First-principles data

rhombohedral NiK₂Cl₆ (R3̄m); r2SCAN+rVV10; formation energy from the elements -1.45 eV atom⁻¹
LiIrGe4 (I4/mcm); r²SCAN; V/N 15.8 Å^3/atom
orthorhombic Pd₂CuCsS₄ (Cmmm); r²SCAN; formation energy from the elements -0.60 eV atom⁻¹
orthorhombic Cs₂SiP₂ (Ibam); GGA-PBE; magnetic moment 0.00 μB per atom
LiPbCl3 (Pnma); r2SCAN+rVV10; mass density 4.52 g cm⁻³; energy relative to the most stable decomposition products 47 meV/atom; cohesive energy 3.41 eV atom⁻¹
tetragonal Mn₃Li₂O₂F₄ (P4̄m2), transition: Curie; r2SCAN+U fit to orders, Monte Carlo; Curie temperature from energy mapping 77 K
tetragonal Ag₂SrAs₂ (I4/mmm); r²SCAN; V/N 22.2 Å^3/atom
monoclinic MnGaO₂(OH)·H₂O (Pc); r2SCAN+U+rVV10; V/N 9.7 Å^3/atom
tetragonal copper iron diselenide (P4̄2m); GGA-PBE; V/N 20.8 Å^3/atom; vs experiment: CuFeSe2 (P-42c): volume 21.12 Å³/atom (diffraction)
monoclinic RuCrCl₆ (P2₁/m); r2SCAN+U; V/N 23.4 Å^3/atom
tetragonal copper(I) orthovanadate (I4̄2m); HSE; calculated E_g 1.82 eV; vs experiment: optical gap 1.17 eV (roughly, at an unstated temperature, by diffuse reflectance, on a powder)
tetragonal ordered Zr₀.₅Ti₂.₅Sb (P4̄m2); GGA-PBE; G 26 GPa; Young's modulus 74 GPa